DFT results

MS2 gives Co in Fm-3m a calculated energy gap of 0.0 eV. Experimentally, it has a band gap of 0 eV (A1, metallic, no gap).
r2SCAN+D3(BJ) predicts that titanium-site tin in alpha-TiCl$_{3}$ (25% Sn) has an a-axis lattice constant of 6.390 Å, a lattice constant c of 17.11 Å, an average distance from the dopant site to its 6 nearest neighbors of 2.723 Å and a relative change in mean atomic volume of 12.40 %.
RPBE predicts that the (001) surface of diamond-cubic Ge in Fd-3m (17.3 Å film, hydrogen-capped) (remark: doubtful: it includes the strain energy of another functional's geometry) has a surface energy referenced to the bulk and molecular H$_{2}$ of 0.708 J/m2.
DFT (PBEsol) predicts that the neutral sulfur vacancy in CdZnSSe in Pmm2 (under +0.75% of biaxial strain in the (100) plane ({100} on the underlying tetragonal axes), 32-atom cell) has an average outward displacement of the defect's nearest neighbors of -0.099 Å and a largest displacement of a host atom of 0.682 Å.
PBE+D3(BJ)-ATM gives the neutral palladium vacancy (next to 9 Pd and 3 Pt) in PtPd$_{2}$ in P$\bar{3}$m1 (24-atom cell, Pd-rich) an E$_{f}$ of 1.3 eV.
DFT (PBE) gives Ba$_{3}$Hf$_{2}$SnO$_{9}$ in P$\bar{3}$m1 a calculated largest eigenvalue gap in the neighborhood of the Fermi level of 4.357 eV and a calculated electronic gap between occupied and empty levels of 4.357 eV.
DFT (PBEsol) predicts that ScCu$_{2}$AlO$_{4}$ in C2/m has a frequency of the lowest Γ-point optical mode (negative values denote imaginary frequencies) of 90.84 cm^-1, an average high-frequency dielectric constant of 5.972 and a directionally averaged long-wavelength refractive index of 2.444.
DFT (PBE) gives the orthorhombic ZnSiN$_{2}$ (010) surface (15.8 Å film) an ionization potential of 6.1 eV.
DFT (PBE) predicts that neutral tungsten on the ruthenium site (site 2 of 2) in WMoRu$_{6}$ in P$\bar{6}$m2 (24-atom cell) has a mean density of states in a window of roughly ±0.4 eV centred on E$_{F}$ of 0.916 states/eV per atom.
r2SCAN meta-GGA predicts that PdNi$_{3}$ in P4/mmm has a mean density of states in a window of roughly ±0.4 eV centred on E$_{F}$ of 1.238 states/eV per atom and a largest local magnetic moment (spin contribution) of 0.918 μB.
PET-OMAD-S (machine-learned potential) predicts that GeSi$_{2}$N$_{4}$ in R3m has an E$_{form}$ of -0.8 eV/atom.
PBE+D3 predicts that a neutral Ge vacancy (site 1 of 2) in SnGe2N4 in P21/m (28-atom cell) has a calculated electronic gap between occupied and empty levels of 0.000 eV.
r2SCAN+rVV10 gives 6R-PbI$_{2}$ an average volume per atom of 43 Å3/atom. Experimentally, it has a volume of 41.84 Å³/atom (diffraction).
r2SCAN+SOC predicts that boron-site phosphorus in LaRh$_{3}$B in Pm$\bar{3}$m (1 in 8) (remark: doubtful) has a mean density of states in a window of roughly ±0.4 eV centred on E$_{F}$ of 0.450 states/eV per atom.
optB88-vdW gives the TiPdSi$_{2}$ (010) surface in Pmc2$_{1}$ (9.5 Å film) an E$_{vac}$ − E$_{F}$ of 4.7 eV.
r2SCAN+D3(BJ) gives a sheet of SnO2 in P63mc (3 layers) (remark: doubtful) an electron affinity χ of 6.0 eV. Experimentally, SnO2 (P42/mnm) has an electron affinity of 4.8 eV.
DFT (PBE) predicts that the CoFe (010) surface in Cmmm (10.0 Å film) has a magnetic moment of 2.2 Bohr magnetons per atom.
DFT (PBE) predicts that tellurium-site phosphorus (site 2 of 2) in CsRbIn$_{2}$Te$_{4}$ in C2 (1 in 16) has a M$_{tot}$ per cell of 1 μB and a largest local magnetic moment (spin contribution) of 0.740 μB.
DFT (PBE) gives Sc$_{10}$InGaN$_{12}$ in C2/m a harmonic mean of the directional hole effective masses of 0.406 m_e and an enthalpy of mixing ΔH$_{mix}$ from the P2/m end members Sc$_{5}$InN$_{6}$ and Sc$_{5}$GaN$_{6}$ of 2.751 meV/atom.
DFT (PBE) predicts that nitrogen-site oxygen in Ti$_{4}$C$_{3}$N in Pm$\bar{3}$m (1 in 4) has a mean density of states in a window of roughly ±0.4 eV centred on E$_{F}$ of 0.262 states/eV per atom.
PBEsol+D3 gives a 2D sheet of Sn$_{3}$S$_{2}$Se$_{4}$ in Cm (2 layers) a calculated energy gap of 0.7 eV.
DFT-LDA gives a (110)-oriented film of Ta (about 14 Å thick, with Mo for the outermost Ta) an E$_{vac}$ − E$_{F}$ of 4.7 eV.
PET-OMAD-S+D3(BJ) (machine-learned potential) gives a 2D sheet of AgNO$_{2}$ in Imm2 (1 layer) a cleavage energy of 0.5 J/m2.
WC gives TaV$_{2}$NbO$_{10}$ in Amm2 (remark: doubtful) a CBM effective mass of 1.03 m_e.
DFT (PBEsol) predicts that InGaS$_{2}$ in Pmn2$_{1}$ has a transverse sound velocity v$_{t}$ of the polycrystalline aggregate of 2.274 km s⁻¹ and a Debye temperature Θ$_{D}$ from the average sound velocity of 269.8 K.
r2SCAN meta-GGA gives the SnGe (10$\bar{1}$0) surface in P6$_{3}$mc (7.5 Å film, hydrogen-capped) an electron affinity χ of 3.6 eV.
DFT (PBEsol) predicts that the (111) surface of diamond cubic Si in Fd-3m (6.3 Å film, hydrogen-capped) has an electron affinity χ of 3.6 eV.
HSE06@PBE gives the orthorhombic PbCl$_{2}$ (010) surface (6.7 Å film) an ionization potential of 7.8 eV.
DFT (PBE) predicts that a (10-10) film of MnZnTe2 (about 11 Å thick, with S for the outermost Te) has a mean density of states in a window of roughly ±0.2 eV centred on E$_{F}$ of 0.475 states/eV per atom and a spin polarization near E$_{F}$ of 21.55 %.
DFT-LDA gives a neutral Ca vacancy in CaF2 in Fm-3m (48-atom cell) a M$_{tot}$ per cell of 2 μB and a largest local magnetic moment (spin contribution) of 0.176 μB.
DFT (PBE) predicts that B$_{4}$PN$_{3}$ in P$\bar{4}$3m has a static relative permittivity of 8.
PW91 predicts that Sc$_{4}$AlCu$_{3}$ in Im$\bar{3}$m (remark: doubtful: it includes the strain energy of another functional's geometry) has an E$_{form}$ of -0.3 eV/atom.